Calculated properties

## Cd3HgS2Se2 (space group P3m1)
r2SCAN results
calculated smallest direct gap: 0.501 eV

## Al4N3P (space group P-43m), at 16 GPa
AK13 results
calculated smallest direct gap: 0.305 eV

## Cd2GeO4 (space group C2/m)
r2SCAN results
calculated smallest direct gap: 1.066 eV

## sodium magnesium mercury fluoride (Na2MgHgF6) (space group R3)
QSGW results
calculated smallest direct gap: 8.584 eV

## indium aluminum nitride (InAl2N3) (space group P3m1), -1.5% uniaxial strain parallel to [0001]
HSE06 results
calculated smallest direct gap: 2.457 eV

## ordered Mg0.2Cd0.8Te (space group I-4m2)
AM05 results
calculated smallest direct gap: 1.034 eV

## Ga4Al2BP7 (space group R3m)
r2SCAN0 results
calculated smallest direct gap: 2.304 eV

## cadmium mercury zinc telluride (Cd2Hg2ZnTe5) (space group R3m)
evGW@r2SCAN results
calculated smallest direct gap: 0.929 eV

## MgPbSSe (space group R3m)
HSE06 results
calculated smallest direct gap: 1.742 eV

## ordered Cd0.25Zn0.75S (space group P3m1)
TASK results
calculated smallest direct gap: 3.129 eV
experimental value: Cd0.25Zn0.75S (alloy, P63mc): band gap = 3.2 eV (film, optical absorption)

## Mg2V2O7 (space group C2/m), on the lattice of Cd2V2O7
HSE06 results
calculated smallest direct gap: 4.401 eV

## rubidium yttrium telluride (RbYTe2) (space group R-3m), lattice parameters set to RbScTe2 values
HSE06 results
calculated smallest direct gap: 2.565 eV